Computed values

Crystal; Space group; Case; Functional; Remark; Maximum local spin moment [μ_B]; expt.
ZnB2C8N8; -; neutral vacancy on the carbon sublattice (V_C) (site 2 of 2) in a sheet, supercell size: 19 atoms; DFT (PBEsol); doubtful: two programs disagree under PBEsol; 0.656; -
Sr3Fe3Si2NbO14; P321; -; BLYP; not the ground state; 3.908; ordered moment 3.87 μB (for Fe, 1.8 K, neutron powder diffraction)
wurtzite-derived Mg2PN3; -; yttrium dopant on a magnesium site (Y_Mg), 1 out of 16; N12; doubtful: differences from other cells or methods may come from unequal k-meshes, smearings or other settings; 0.380; -
Ge2OF4; Cc; neutral F vacancy (site 1 of 4), 28-atom cell; TASK; doubtful: differences from other cells or methods may come from unequal k-meshes, smearings or other settings; 0.433; -
BaVS3; C2221; (110) surface, 5.7 Å film; hybrid DFT (HSE06); -; 1.005; -
Mg2GaHg5Te8; P1, #1; dopants close together; DFT (LDA); -; 0.000; -
Cr2Ti3NbN6; P3m1, #156; -; hybrid DFT (HSE06); -; 2.574; -
WVO4(010) surface; Pbcn, #60; 5.5 Å slab; DFT (r2SCAN); not the ground state; 2.199; -